* CaCl2 (space group P42/mnm): DFT (PBEsol) (remark: without LO-TO splitting) highest zone-center phonon 248 cm-1
* ScGeTe (space group P4/nmm): DFT (PBEsol) lattice constant a 3.834 Å, lattice constant c 8.682 Å, density 6.381 g/cm³, mean distance to the nearest neighbour 2.830 Å
* AlCu₂ (space group C2/m): PET-MAD-S 1.6 (machine-learned potential) formation energy -0.17 eV/atom [experiment: AlCu2 (γ): formation enthalpy -68.9 kJ/mol]
* PtBaGe₃ (space group Fmm2): vdW-DF-cx density of states within about 0.4 eV of the Fermi level 0.339 states/eV per atom
* CuTiSn (space group P63mc): SCAN (remark: doubtful: it includes the strain energy of another functional's geometry) formation energy -0.31 eV/atom
* ordered Ge₀.₇₅Si₀.₂₅C (space group Pm): hybrid DFT (HSE06) (remark: without LO-TO splitting) highest zone-center phonon 1108 cm-1
* Ag₃CuTi₂ (space group P-6m2), -0.75% biaxial strain in the (11-20) plane: DFT (PBEsol) lowest optical phonon at the zone centre (negative if imaginary) 33.29 cm⁻¹
* zinc-blende beryllium selenide (space group F-43m): DFT-LDA mean electronic relative permittivity 6.112, long-wavelength refractive index (mean over directions) 2.472, birefringence (extraordinary less ordinary index) 0.000 [experiment: electronic permittivity 6.1]
* Rh₂CuNb₃ (space group C2/m): PET-OMat-S (machine-learned potential) formation energy -0.24 eV/atom
* Al₂Cd₃Te₆ (space group R3), on the lattice of Zn3Al2Te6: DFT (r2SCAN) static dielectric constant 9.7
* β-mercuric sulfide: Stillinger-Weber (force field) volume 25.1 Å³/atom [experiment: volume 25.05 Å³/atom (diffraction)]
* AlIn3O4 (space group Amm2): SevenNet-l3i5 (machine-learned potential) formation energy -1.60 eV/atom
* layered hexagonal MoMgN₂, +2.4% biaxial strain in the (11-20) plane: DFT (PBEsol) (remark: without LO-TO splitting) highest zone-center phonon 746 cm-1
* RuW₂TiN₂ (space group Imm2): DFT (PBEsol) density of states within about 0.2 eV of the Fermi level 0.448 states/eV per atom, shear modulus (Hill average) 124.8 GPa, Young's modulus (Hill average) 328.9 GPa, Drude plasma energy (mean over directions) 2.877 eV, resistivity times mean free path, ρλ (mean over directions) 18.63 10⁻¹⁶ Ω m², Poisson's ratio (Hill average) 0.318
* CuIrMoW (space group Pmmm): hybrid DFT (HSE06) volume 14.2 Å³/atom
* Mo₂WTaS₈ (space group P3m1), on the lattice of TaWV2S8: r2SCAN+D3(BJ) density of states within about 0.4 eV of the Fermi level 0.176 states/eV per atom